{"formula": "CsNdO6Ti2", "sg": "P4/mmm, #123", "xc": "DFT (PBE)", "average volume per atom [Å³ per atom]": 12.7}
{"formula": "CsCl-type cobalt aluminide", "case": "at 1.5 GPa", "xc": "MEAM (force field)", "average volume per atom [Å³ per atom]": 11.6}
{"formula": "CoNiRu2Si8", "sg": "P4mm, #99", "case": "at 3 GPa", "xc": "PET-OMat-S (machine-learned potential)", "average volume per atom [Å³ per atom]": 13.9}
{"formula": "rhombohedral LaAlO3", "sg": "R-3c", "xc": "MACE-MPA-0 (machine-learned potential)", "average volume per atom [Å³ per atom]": 11.2, "experimental value": "volume 10.85 Å³/atom (diffraction)"}
{"formula": "PbTe2Zn", "sg": "I4/mcm, #140", "xc": "DFT (PBE)", "average volume per atom [Å³ per atom]": 29.4}
{"formula": "B7N8Sc", "sg": "Amm2, #38", "xc": "rev-vdW-DF2", "average volume per atom [Å³ per atom]": 9.6}
{"formula": "BiPSr3", "sg": "Pm-3m, #221", "xc": "CHGNet 0.3.0 (machine-learned potential)", "average volume per atom [Å³ per atom]": 38.3}
{"formula": "ruthenium", "xc": "r2SCAN+rVV10", "average volume per atom [Å³ per atom]": 13.5, "experimental value": "volume 13.57 Å³/atom (diffraction)"}
{"formula": "CuN2RbTi", "sg": "P-4m2, #115", "case": "+0.8% biaxial strain in the (110) plane", "xc": "DFT (PBEsol)", "average volume per atom [Å³ per atom]": 16.6}
{"formula": "wurtzite aluminum antimonide", "xc": "PBEsol+D4", "average volume per atom [Å³ per atom]": 28.6, "experimental value": "AlSb (F-43m): volume 28.86 Å³/atom (diffraction)"}
{"formula": "Ag", "sg": "Fm-3m", "case": "+2% uniaxial strain along [001]", "xc": "PET-OMat-S (machine-learned potential)", "average volume per atom [Å³ per atom]": 17.9, "experimental value": "unstrained Ag (Fm-3m): volume 16.87 Å³/atom (diffraction)"}
{"formula": "BiCo2CuO4", "sg": "C2/m, #12", "case": "at 20 GPa", "xc": "MACE-MPA-0 (machine-learned potential)", "average volume per atom [Å³ per atom]": 10.6}
{"formula": "CdCl2-type NiCl2", "sg": "R-3m", "case": "at 1.5 GPa", "xc": "DFT (LDA)", "average volume per atom [Å³ per atom]": 17.3, "experimental value": "NiCl2 (R-3m) at ambient pressure: volume 20.31 Å³/atom (diffraction)"}
{"formula": "Mg2O3Zn", "sg": "I4/mmm, #139", "case": "+1.6% biaxial strain in the (001) plane", "xc": "DFT (PBEsol)", "average volume per atom [Å³ per atom]": 9.7}
{"formula": "SnPF", "sg": "P-6m2", "xc": "PET-MAD-S 1.6 (machine-learned potential)", "average volume per atom [Å³ per atom]": 16.6}
{"formula": "Ge2STe", "sg": "P4/mmm", "case": "at 1.5 GPa", "xc": "SevenNet-l3i5 (machine-learned potential)", "average volume per atom [Å³ per atom]": 23.3}
{"formula": "GeO4Si", "sg": "Cmmm, #65", "case": "at 1.5 GPa", "xc": "DFT (PBEsol)", "average volume per atom [Å³ per atom]": 8.6}
{"formula": "SnGe", "sg": "P63/mmc", "xc": "DFT (r2SCAN)", "average volume per atom [Å³ per atom]": 24.2}
{"formula": "BaCd2P2", "sg": "P-3m1, #164", "xc": "DFT (PBE)", "average volume per atom [Å³ per atom]": 26.1}
{"formula": "CdS2Zn", "sg": "P-4m2, #115", "case": "at 1.5 GPa", "xc": "PET-OMAD-S (machine-learned potential)", "average volume per atom [Å³ per atom]": 21.4}
{"formula": "ZrMoC2", "sg": "P4/mmm", "case": "+1.5% uniaxial strain along [001]", "xc": "DFT (PBEsol)", "average volume per atom [Å³ per atom]": 11.4}
{"formula": "MoNbSe2Te2", "sg": "P3m1, #156", "xc": "PBE+D3(BJ)", "average volume per atom [Å³ per atom]": 22.5}
{"formula": "AsCNaTi2", "sg": "P4mm, #99", "case": "-3.6% uniaxial strain along [100]", "xc": "MACE-MPA-0 (machine-learned potential)", "average volume per atom [Å³ per atom]": 19.7}
{"formula": "Li2CdSiSe4", "sg": "I-4", "xc": "PET-OMat-S (machine-learned potential)", "average volume per atom [Å³ per atom]": 24.9}
{"formula": "MgMn", "sg": "Pm-3m, #221", "xc": "DFT (LDA)", "average volume per atom [Å³ per atom]": 15.3}
{"formula": "Ni2Ta", "sg": "I4/mmm, #139", "xc": "DFT (PBEsol)", "average volume per atom [Å³ per atom]": 12.8, "experimental value": "volume 13.11 Å³/atom (diffraction)"}
{"formula": "GaInPSb", "sg": "R3m", "case": "-1.6% uniaxial strain along [0001]", "xc": "DFT (PBEsol)", "average volume per atom [Å³ per atom]": 26.6}
{"formula": "GaMg10Tl", "sg": "C2, #5", "case": "-4.5% biaxial strain in the (001) plane", "xc": "DFT (PBE)", "average volume per atom [Å³ per atom]": 21.8}
{"formula": "MoSeTe", "sg": "P-6m2, #187", "xc": "PET-MAD-S 1.6+D3(BJ) (machine-learned potential)", "average volume per atom [Å³ per atom]": 22.9}
{"formula": "rock-salt CaO", "sg": "Fm-3m", "case": "at 4 GPa", "xc": "PW91", "average volume per atom [Å³ per atom]": 13.6, "experimental value": "CaO (Fm-3m) at ambient pressure: volume 13.92 Å³/atom (300 K, diffraction)"}
{"formula": "GeO8Ti3", "sg": "Cmmm, #65", "case": "-2.4% biaxial strain in the (010) plane", "xc": "GFN1-xTB (tight binding)", "average volume per atom [Å³ per atom]": 9.0}
{"formula": "AlGaP2", "sg": "R3m, #160", "xc": "DFT (PBEsol)", "average volume per atom [Å³ per atom]": 20.3}